monoclinic ReWS4 (Cm, #8), biaxial ε∥ = -1.5%, (100) plane / DFT (PBEsol) / density of states within about 0.2 eV of the Fermi level: 0.412 states/eV per atom
FeB-type MnB (Pnma, #62), biaxial ε∥ = +1.5%, (001) plane / DFT (PBEsol) / lattice constant a: 5.441 Å / lattice constant b: 3.007 Å / lattice constant c: 4.035 Å / density: 6.614 g/cm³ / mean distance to the nearest neighbour: 1.978 Å / shortest distance from Mn to its first shell of neighbours: 2.142 Å [experimental value: MnB (Pnma): a = 5.58, b = 2.98, c = 4.15 Å (room-temperature XRD, on the paper's own axes); unstrained MnB (FeB type, Pnma): density = 6.45 g/cm³ (directly measured, not X-ray, direct density measurement)]